Calculated properties

We ran hybrid DFT (HSE06) on Nb1 P1 Se1 [Immm] and found that its average volume per atom is 17.2 Å³ per atom. As measured, it has a volume of 17.15 Å³/atom (diffraction). When Ca2 Sb1 Tl5 [P4/mmm] is calculated with r2SCAN, for the best-conducting or the mean polarisation, the lowest plasmon energy (best-conducting or mean polarization) is 10.81 eV. When Ge1 Mg1 Pt1 [F-43m] (compare: structure) is calculated with DFT (LDA), the V0 (LDA) is 17.76 Å³ per atom and the formation energy in the local density approximation is -0.595 eV per atom. We ran DFT (r2SCAN) on Al1 Os3 Ru1 Si3 [R3] and found that its magnetization M is 0.00 μ_B/atom. We ran DFT (r2SCAN) on F6 K3 Y1 [Fm-3m] and found that its average volume per atom is 19.9 Å³ per atom. We ran r2SCAN+rVV10 on Rb3Sn2Br9 [P3m1] and found that its enthalpy of formation is -1.35 eV per atom. We ran at 0 K, r2SCAN+rVV10 on H4 N2 Te1 Zn1 [P21] and found that its max. clamped EO coefficient rij is 1.63 pm/V, its maximum n³r (clamped) is 19.1 pm/V and its best-direction ratio of clamped n³r to the dielectric constant along the field is 2.87 pm/V. We ran DFT-PBEsol on Al1 C2 Sc2 Zr1 [P63/mmc] and found that its magnetization M is 0.00 μ_B/atom. When Ba2 Fe1 I1 O6 [Fm-3m] is calculated with DFT (r2SCAN), the maximum eigenvalue of the hole effective-mass tensor is 0.32 m0, the vertical energy spacing from the valence band edge to the next band below is 1.82 eV, the minimum interband spacing to the next-higher band over near-edge electron states is 0.02 eV and the minimum splitting between the top two valence bands near the VBM is 1.54 eV. When Ge1 H4 N2 [Cmc21] is calculated with r2SCAN+rVV10, the mass per unit volume is 2.64 g/cm³, the decomposition energy (negative if stable) is 70 meV per atom and the energy of cohesion is 3.53 eV per atom. When Mg2TiRu2 [I4/mmm] (wavelength: 633, thickness: 10) is calculated with PBEsol, for the best-conducting or the mean polarisation (remark: above a zero of ε1 at 1.39 eV that is too damped to count), the lowest plasmon energy (best-conducting or mean polarization) is 11.25 eV. When B6 Co2 Gd1 [Immm] is calculated with PBEsol, quasi-harmonic to first order, the αL (directional mean, 300 K, PBEsol) is 6.7 ppm/K, the DFT-PBEsol average linear TEC in the range 300–1000 K is 8.6 ppm/K, the average Grüneisen parameter at 300 K (PBEsol) is 1.48 and the thermal pressure coefficient αK_T at 300 K (PBEsol) is 4.71 MPa/K. We ran r2SCAN+rVV10 on Br2 Ca1 [P-31m] and found that its average volume per atom is 31.9 Å³ per atom. Experimentally, Br2 Ca1 (Pnnm) has a volume of 32.74 Å³/atom (diffraction). When Mg1 Se8 Si3 Tl2 [C2/c] is calculated with r2SCAN+rVV10, the pressure coefficient of the mean refractive index is 87.89 10⁻³ per GPa, the largest stress-optical coefficient is 68.44 per TPa, the maximum acousto-optical figure of merit n⁶p²/(ρv³) for longitudinal sound waves is 519.95 10⁻¹⁵ s³/kg and the max. Brillouin FOM (n⁷p²/ρv) is 2628 10⁻⁹ m² s/kg. When Li2 Ru1 Si1 [P4/nmm] is calculated with DFT (r2SCAN), the mass per unit volume is 4.55 g/cm³, the decomposition energy (negative if stable) is -72 meV per atom, the energy of cohesion is 3.99 eV per atom and the total DOS at the Fermi energy is 0.26 per eV per atom. We ran hybrid DFT (HSE06) on Hf2 Li1 N3 [Cmce] and found that its magnetization M is 0.00 μ_B/atom.